First-principles data

We ran HSE06 on tetragonal LaAu4 (space group I4/mmm) and found that its volume is 22 Å³ per atom. When rhombohedral In7PAs6 (space group R3m) is calculated with PBEsol, the volume is 28 Å³ per atom. When orthorhombic MgCdAs4 (space group F222) is calculated with PBEsol, the volume is 24 Å³ per atom. We ran r2SCAN+SOC on monoclinic Tl2PdHgBr6 (space group C2/m) and found that its volume is 33 Å³ per atom. We ran PET-OMat-S (machine-learned potential) on orthorhombic Hf3NiN (space group Cmcm) and found that its volume is 16 Å³ per atom. When rhombohedral hafnium disulfide (space group R-3m) is calculated with PET-OMat-S+D3(BJ) (machine-learned potential), the volume is 22 Å³ per atom. When rhombohedral SrPb3S4 (space group R-3m) (uniaxially strained by +0.5% along [1-100]) is calculated with mBEEF, the volume is 27 Å³ per atom. When tetragonal Zn2AgInTe4 (space group I-42m) is calculated with r2SCAN+D4, the volume is 31 Å³ per atom. We ran PBEsol on orthorhombic GaAlN2 (space group Pmn21) and found that its volume is 11 Å³ per atom. When B1 zinc oxide (uniaxially strained by -1.5% along [111]) is calculated with r2SCAN, the volume is 10 Å³ per atom. In the lab, unstrained ZnO (P63mc) shows a volume of 11.80 Å³/atom (diffraction). When tetragonal ZrCoNiSi2 (space group I-4m2) (uniaxially strained by +1% along [001]) is calculated with HISS, the volume is 14 Å³ per atom. We ran r2SCAN on InGa6P7 (space group R3m) (-2% biaxial strain in the (0001) plane) and found that its volume is 20 Å³ per atom. We ran r2SCAN on hexagonal Zn2NI (space group P63/mmc) (pressure: 0.5 GPa) and found that its volume is 16 Å³ per atom. When monoclinic In4AsPSb2 (space group Cm) is calculated with r2SCAN+SOC, the volume is 31 Å³ per atom. We ran HSE12+SOC on monoclinic SrCa5S6 (space group C2/m) and found that its volume is 24 Å³ per atom. When tetragonal Cd2SnSiP4 (space group I-4) is calculated with r2SCAN+rVV10, the volume is 23 Å³ per atom. When monoclinic SrZn2F6 (space group C2/m) (biaxially strained by -2.4% in the (001) plane) is calculated with SevenNet-l3i5+D3(BJ) (machine-learned potential), the volume is 15 Å³ per atom. When rhombohedral CuInSn (space group R-3m) is calculated with PBEsol, the volume is 21 Å³ per atom. When monoclinic Ti2TaSi3 (space group P2/m) is calculated with MACE-MPA-0 (machine-learned potential), the volume is 15 Å³ per atom. When tetragonal CaAuN (space group P42/mmc) is calculated with r2SCAN, the volume is 18 Å³ per atom. When tetragonal BaCaAu2 (space group P4/mmm) is calculated with r2SCAN, the volume is 27 Å³ per atom. When La2GeSi (space group Amm2) is calculated with PET-OMAD-S (machine-learned potential), the volume is 26 Å³ per atom. When tetragonal ScTaP2 (space group I41/amd) is calculated with PET-OMAD-S (machine-learned potential), the volume is 17 Å³ per atom. We ran r2SCAN on orthorhombic W2CuRh (space group Pmm2) and found that its volume is 14 Å³ per atom. When cubic HgInCl (space group F-43m) is calculated with vdW-DF2, the volume is 38 Å³ per atom. We ran B1WC on orthorhombic Ag2ZnGeS2Se2 (space group Fmm2) and found that its volume is 22 Å³ per atom. When tetragonal HfInZn (space group P4/nmm) is calculated with vdW-DF-cx, the volume is 20 Å³ per atom. When orthorhombic SrCuZn2Ga (space group Imm2) is calculated with r2SCAN+SOC, the volume is 19 Å³ per atom. When 2H-tungsten diselenide (space group P63/mmc) (pressure: 4.5 GPa) is calculated with PET-OMAD-S+D3(BJ) (machine-learned potential), the volume is 18 Å³ per atom. In the lab, WSe2 (P63/mmc) at ambient pressure shows a volume of 20.26 Å³/atom (diffraction). We ran r2SCAN+D3(BJ) on rhombohedral tungsten disulfide and found that its volume is 18 Å³ per atom. In the lab, WS2 (R3m) shows a volume of 17.74 Å³/atom (diffraction). We ran SG4 on tetragonal AlB3N4 (space group P-4m2) and found that its volume is 7 Å³ per atom. When tetragonal Y3Au2Ga (space group P4/mmm) (uniaxially strained by +1.5% along [100]) is calculated with HSE12s+SOC, the volume is 23 Å³ per atom.